Formula & Space group & Case & Theory & Remark & Result & lab value \\
\hline
Ir6Sn5B2 & P-62m & - & DFT-r2SCAN & - & percent change of axes for 1 percent of volume (a) 0.37; percent change of axes for 1 percent of volume (c) 0.26 & - \\
orthorhombic K$_2$CuNbSe$_4$ & Fddd & at 300 K & r2SCAN+rVV10 & - & median free path (heat carriers) 7.3 nm; median speed (heat carriers) 1.6 km/s; median lifetime (heat carriers) 3.5 ps & - \\
half-Heusler NbRuSb & F$\bar{4}$3m & p-type conduction & r2SCAN + SOC & The undoped crystal's own electrons and holes change the coefficient by 10 μV/K or more up to 10¹⁸ per cm³ at 600 K and up to 10¹⁹ at 900 K, and the second set's often at heavier doping and lower temperature too. Those values, of which some even have their sign reversed, hang on the gap, and on giving electrons and holes the same relaxation time. HSE06 gives these bands a gap of 1.00 eV & Seebeck coefficient at 300 K (doping 1e+18 per cm³) 612 μV/K; Seebeck coefficient at 300 K (doping 1e+19 per cm³) 415 μV/K; Seebeck coefficient at 300 K (doping 1e+20 per cm³) 229 μV/K; Seebeck coefficient at 300 K (doping 1e+21 per cm³) 82 μV/K & - \\
tetragonal Ga$_2$Se$_3$ & I4$_1$md & - & DFT-HSE06 & - & electronic permittivity 5.41; refractive index 2.33; birefringence 0.067; reflectance below the gap 0.159; electronic polarisability 19.4 Å³ per formula unit & Ga2Se3 (F-43m): refractive index = 2.7 (Wemple-DiDomenico fit to the index from reflectance below the gap); Ga2Se3 (phase not stated): electronic permittivity = 8.9 \\